Calculated properties

Ta (space group Im-3m) by r2SCAN → volume 18.1 Å³ per atom; vs experimental value: volume 18.06 Å³/atom (diffraction)
TiTa2NbO8 (space group Cmmm) by LDA (remark: doubtful: it includes the strain energy of another functional's geometry) → formation energy -3.15 eV per atom
ordered Sb0.5As2.5Ga2 (space group Cm, No. 8) by r2SCAN → density of states within about 0.2 eV of the Fermi level 0.071 states/eV per atom
YLuCl6, sheet, +1.5% biaxial strain in its plane by PBEsol → ionization energy 8.31 eV
ordered Hf0.75Zr0.25O2 (space group P-42m, No. 111) by PW91 → electron effective mass 0.89 electron masses
HfVN2 (space group P-6m2) by PBEsol (remark: doubtful) → mean Fermi velocity 3.459 10⁵ m/s
FeCdSeTe (space group R3m, No. 160) by PBEsol (remark: not the ground state) → density 5.812 g/cm³, mean distance to the nearest neighbour 2.530 Å, lattice constant a 4.201 Å, lattice constant c 21.02 Å, mean distance from the Fe site to its 4 nearest neighbours 2.495 Å
Mg2AsCl (space group P3m1, No. 156) by PBEsol → electron effective mass 0.19 electron masses
SnF4 (space group I4/mmm, No. 139), at 2 GPa by RPBE+D3 → computed smallest direct gap 3.699 eV
zinc-blende AlP (space group F-43m), +3% uniaxial strain along [001] by MACE-MPA-0+D3(BJ) (machine-learned potential) → energy relative to the unstrained cell 4.138 meV/atom, uniaxial stress, positive in tension 2.309 GPa
LiPt6Pd (space group P4/mmm), -3% uniaxial strain along [001] by PBE → mean transverse strain 1.183 %
Pb3Si2C3 (space group Amm2, No. 38) by MS2 (remark: doubtful: it includes the strain energy of another functional's geometry) → formation energy 1.18 eV per atom